* Ta2O5 (space group Pmmn), at 5 GPa: DFT-HSE06 calculated E_gap 3.66 eV [measured: Ta2O5 (phase not stated) at ambient pressure: band gap = 3.9 eV]
* LuAgS2 (space group C2): DFT-r2SCAN mean atomic volume 21.3 Å3/atom
* InAlWO6 (space group P-31c): MACE-MPA-0 (machine-learned potential) lowest zone-centre optic mode frequency (negative when imaginary) 90.98 cm-1
* NaBO2 (space group I-42d): HLE17 effective mass of electrons 0.58 mₑ
* LaLuPS (space group R3m): DFT-r2SCAN room-temperature resistivity 16.8 μΩ cm
* WSi3O8 (space group Immm): DFT-HSE06 mean atomic volume 8.6 Å3/atom
* CaLa (space group P4/nmm): MACE-MPA-0 (machine-learned potential) formation energy from the elements 0.02 eV atom⁻¹
* MgO (space group I4/m): r2SCAN+D3(BJ) (remark: without LO-TO splitting) maximum zone-center phonon frequency (no LO-TO splitting) 692 cm-1 [measured: MgO (rocksalt, Fm-3m): highest zone-centre phonon = 396.5 cm⁻¹ (single crystal, 295 K, infrared reflectance)]
* HfGeO4 (space group I41/amd): DFT-r2SCAN (remark: without LO-TO splitting) maximum zone-center phonon frequency (no LO-TO splitting) 921 cm-1
* SnGe3Se2Te2 (space group R3m): r2SCAN+rVV10 mean atomic volume 26.1 Å3/atom
* ordered Sn0.5Ge0.5 (space group P3m1): BLYP DOS within ~0.2 eV of EF 0.184 states/eV per atom
* Sr2Ir (space group Fm-3m): DFT (LDA) K0 48 GPa
* SrCuO6I (space group P312), +1.5% uniaxial strain along [1-100], other dimensions held: PBEsol+SOC total magnetic moment per atom 0.22 μB/atom
* Lu2O3 (space group P-3m1), at 8 GPa: DFT-HSE06 calculated lowest direct band-gap energy E_dir 5.850 eV [measured: Lu2O3 (Ia-3) at ambient pressure: band gap = 5.79 eV (optical spectra)]
* Na2HgSnCl6 (space group R3): PET-MAD-S 1.6 (machine-learned potential) formation energy from the elements -1.40 eV atom⁻¹
* L11 PtCu (space group R-3m): optB88-vdW lowest zone-centre optic mode frequency (negative when imaginary) 101.8 cm-1
* Ti3Ta3C4N2 (space group P4mm): r2SCAN+SOC DOS within ~0.4 eV of EF 0.340 states/eV per atom
* wurtzite-stannite MgCu2SiS4, +1.5% biaxial strain in the (001) plane: DFT-r2SCAN a-axis length 7.656 angstrom, lattice parameter b 6.502 angstrom, c lattice constant 6.107 angstrom, calculated density 3.361 g cm⁻³, avg. NN distance rNN 2.224 angstrom, minimum first-shell distance around Cu 2.296 angstrom [measured: MgCu2SiS4 (Pmn21): a = 7.563, b = 6.448, c = 6.179 Å (293 K, diffraction, on the paper's own axes); unstrained MgCu2SiS4 (orthorhombic, Pmn21): density = 3.392 g/cm³ (from X-ray cell)]
* AgCu5 (space group P4/mmm), at 5 GPa: BEEF-vdW (remark: without LO-TO splitting) maximum zone-center phonon frequency (no LO-TO splitting) 241 cm-1
* SrZn2GaGe (space group I4mm): PET-OMAD-S (machine-learned potential) C44 43.74 GPa, Hill-averaged Poisson ratio 0.235, vL (polycrystal) 4.210 km/s, shear sound speed (polycrystalline) 2.477 km/s, Debye characteristic temperature from elastic data 303.4 K
* CaInGa2 (space group Cmcm): SevenNet-0 (machine-learned potential) formation energy from the elements -0.37 eV atom⁻¹
* MgCd3F8 (space group Immm): SevenNet-l3i5+D3(BJ) (machine-learned potential) formation energy from the elements -2.55 eV atom⁻¹
* MgY2ScN (space group P4/mmm): TM DOS within ~0.4 eV of EF 0.694 states/eV per atom
* Cu2ZnICl3 (space group Cm): DFT-PBEsol mean atomic volume 23.2 Å3/atom
* MgBiSbF12 (space group P1), +3% biaxial strain in the (001) plane: rVV10 (remark: without LO-TO splitting) maximum zone-center phonon frequency (no LO-TO splitting) 634 cm-1
* CdPb3Se3Te (space group R3m): SevenNet-l3i5 (machine-learned potential) shear modulus (VRH average) 5.82 GPa, modulus of elasticity (Hill average) 15.89 GPa, C11 42.75 GPa, C12 32.00 GPa, C13 11.62 GPa, C33 16.58 GPa
* SrCaCu2 (space group Amm2): DFT-PBEsol lowest zone-centre optic mode frequency (negative when imaginary) 104.3 cm-1, e-ph coupling constant 0.210, mean free path le of conduction electrons at 300 K 13.43 nm
* Cd2HgMgS4 (space group Pmm2): MACE-MPA-0 (machine-learned potential) formation energy from the elements -0.71 eV atom⁻¹
* CdZn5S4Se2 (space group P3m1): MACE-MPA-0+D3(BJ) (machine-learned potential) mean atomic volume 21.4 Å3/atom
* ZrRuCoP2 (space group I-4m2): PET-OMat-S (machine-learned potential) shear modulus (VRH average) 70.21 GPa, modulus of elasticity (Hill average) 188.0 GPa, C11 289.6 GPa, C12 143.4 GPa, C13 139.4 GPa, C33 327.6 GPa
* V2Ir3Si (space group P4/mmm): DFT-PBEsol C33 477.4 GPa, C44 154.9 GPa, direction-averaged ωp 5.144 eV, Drude ħω_p (ab-plane component) 5.497 eV, intraband plasma energy for polarisation parallel to the c axis 4.354 eV, ρ0λ averaged over transport directions 9.410 10⁻¹⁶ Ω m²
* Zr3Cu3SiGe2 (space group P-62m): DFT-PBEsol C33 238.7 GPa, C44 120.5 GPa, Hill-averaged Poisson ratio 0.262, vL (polycrystal) 5.867 km/s, shear sound speed (polycrystalline) 3.330 km/s, Debye characteristic temperature from elastic data 441.0 K